Simulation summary

Crystal; Space group; Case; Theory; Average volume per atom [Å3/atom]; observed
β-Sb2Te3; -; at 2 GPa; PET-OMat-S+D3(BJ) (machine-learned potential); 29.2; Sb2Te3 (R-3m) at ambient pressure: volume = 31.24 Å³/atom (diffraction)
HfSSe; P3m1; -; rev-vdW-DF2; 23.2; -
Ni3Fe3Si2; Pmmm; (100)-plane biaxial strain: +1%; DFT (PBE); 11.2; -
AlInO3; R3c; (10-10)-plane biaxial strain: +1%; SevenNet-0 (machine-learned potential); 10.7; -
Cd3Mg2O5; Imm2; -; r2SCAN meta-GGA; 14.3; -
CsCl-type TlBr; Pm-3m; -; DFT (PBE); 33.3; volume = 31.52 Å³/atom (diffraction)
NbNaO3; Amm2; -; DFT (PBEsol); 12.4; NbNaO3 (Pbcm): volume = 11.92 Å³/atom (diffraction)
AuMgP; Pnma; -; MACE-MPA-0 (machine-learned potential); 17.8; -
wurtzite AlSb; P6_3mc; -; r2SCAN meta-GGA; 29.5; AlSb (F-43m): volume = 28.86 Å³/atom (diffraction)
ZnTe; F-43m; -; revPBE+D3(BJ); 27.8; volume = 28.08 Å³/atom (diffraction)
AgSbCl4; C2/m; -; PBE+D3(BJ); 26.8; -
hcp Pt; P63/mmc; -; r2SCAN meta-GGA; 15.5; Pt (Fm-3m): volume = 15.08 Å³/atom (diffraction)